First-principles data

Q: What does DFT-PBE give for orthorhombic cesium peroxide (space group Immm, orthorhombic)?
A: The average electron effective mass is 0.50 m_0.

Task: estimate the PBE+D3(BJ) result for a sheet of InGaTe2 (two layers, parallel, Te over Te).
Answer: calculated energy gap 1.07 eV

Q: What does DFT-PBE give for triclinic CoCuAs2P2 (space group P-1, triclinic) (superlattice with a 2 + 2 repeat)?
A: The ρ is 5.742 g/cc, the average nearest-neighbor distance ⟨dNN⟩ is 2.289 angstrom, the length of lattice vector a is 3.289 angstrom, the lattice constant b is 5.342 angstrom, the unit-cell parameter c is 5.814 angstrom and the average distance between As and its 4 nearest neighbours is 2.401 angstrom.

Q: What does rSCAN give for trigonal PdNiSTe (space group P3m1, trigonal)?
A: The electronic DOS in a window of about ±0.4 eV centered on the Fermi energy is 0.553 states/eV per atom.

Task: estimate the DFT-PBEsol result for hexagonal Mn3Fe3SnGe (space group P-6m2, hexagonal) (superlattice with a 1 + 1 repeat).
Answer: electronic DOS in a window of about ±0.4 eV centered on the Fermi energy 0.948 states/eV per atom, degree of spin polarisation around EF 10.88 % and largest local magnetic moment (spin contribution) 1.766 Bohr magnetons

Task: estimate the SCAN result for C15 ZrV2 (remark: doubtful: it includes the strain energy of another functional's geometry).
Answer: enthalpy of formation 0.05 eV per atom

Task: estimate the PBE0@PBE result for orthorhombic Ge2N2O (space group Cmc21, orthorhombic).
Answer: calculated energy gap 5.11 eV

Task: estimate the PBE+D3(BJ) result for a sheet of ZrNBr.
Answer: length of lattice vector a 3.627 angstrom, average nearest-neighbor distance ⟨dNN⟩ 2.387 angstrom and z_max − z_min of the atomic positions 6.563 angstrom

Q: What does revPBE give for monoclinic In3AlAs2P2 (space group Cm, monoclinic) (superlattice with a 4 + 4 repeat)?
A: The calculated energy gap is 0.36 eV.

Task: estimate the r2SCAN+D3(BJ) result for trigonal HfTiSe2S2 (space group P3m1, trigonal).
Answer: enthalpy of formation -1.57 eV per atom

Q: What does DFT-PBE give for Co (space group Fm-3m)?
A: The ρ is 9.012 g/cc, the average nearest-neighbor distance ⟨dNN⟩ is 2.486 angstrom, the length of lattice vector a is 3.515 angstrom and the average distance between Co and its 12 nearest neighbours is 2.486 angstrom.
In the lab, Co (Fm-3m) shows a density of 8.67 g/cm³ (cubic, single crystal, 298 K, X-ray diffraction) and a = 3.55 Å (fcc, 298 K).

Q: What does DFT-PBE give for hexagonal hafnium nitride (space group P63/mmc, hexagonal)?
A: The electronic DOS in a window of about ±0.4 eV centered on the Fermi energy is 0.264 states/eV per atom.

Q: What does PET-MAD-S 1.6+D3(BJ) (machine-learned potential) give for a sheet of ZrSSe?
A: The enthalpy of formation is -1.65 eV per atom.

Task: estimate the AM05 result for tetragonal tungsten trioxide (space group P4/nmm, tetragonal).
Answer: calculated energy gap 0.52 eV
As measured, WO3 (P21/c) has a band gap of 2.7 eV (n-type).

Q: What does SevenNet-0 (machine-learned potential) give for tetragonal Na2Ag2TeSe (space group P4mm, tetragonal) (superlattice with a 1 + 1 repeat)?
A: The bulk elastic modulus is 29 GPa.

Task: estimate the B3PW91 result for rhombohedral PbSnSTe (space group R3m, rhombohedral).
Answer: calculated energy gap 0.96 eV

Task: estimate the DFT-PBEsol result for orthorhombic LiLaCdSbAs (space group Pmmm, orthorhombic) (superlattice with a 2 + 2 repeat).
Answer: electronic DOS in a window of about ±0.4 eV centered on the Fermi energy 0.354 states/eV per atom

Task: estimate the DFT-PBEsol result for trigonal PdPtTe2Se2 (space group P3m1, trigonal) (superlattice with a 2 + 2 repeat).
Answer: calculated energy gap 0.00 eV

Q: What does PET-OMat-S (machine-learned potential) give for SrFeO2 (space group P4/mmm)?
A: The mean atomic volume is 14.3 Å3/atom.
Measurements on SrFeO2 (P4/mmm) find a volume of 13.84 Å³/atom (diffraction).

Q: What does DFT-PBEsol give for cubic Mn3InC (space group Pm-3m, cubic)?
A: The enthalpy of formation is -0.05 eV per atom.

Task: estimate the PBE+D3(BJ) result for trigonal HfSTe (space group P3m1, trigonal).
Answer: calculated energy gap 0.00 eV

Q: What does DFT (r2SCAN) give for rhombohedral nickel selenide?
A: The enthalpy of formation is -0.34 eV per atom.
When NiSe (phase not stated) is measured, the formation enthalpy is -74.9 kJ/mol (298 K).

Task: estimate the DFT-PBE result for Cd2ZnHgSe2Te2 (space group Pm) (1 + 1 superlattice).
Answer: average distance between Hg and its 4 nearest neighbours 2.794 angstrom and average distance between Zn and its 4 nearest neighbours 2.640 angstrom

Task: estimate the EAM (force field) result for orthorhombic AlW2 (space group Fmmm, orthorhombic) (remark: doubtful: it relaxed to a cell whose proportions differ from the given one's by over 8%).
Answer: G_VRH 65.69 GPa, modulus of elasticity (Hill average) 171.8 GPa and highest Γ-point phonon frequency of the simulation cell 262.7 cm-1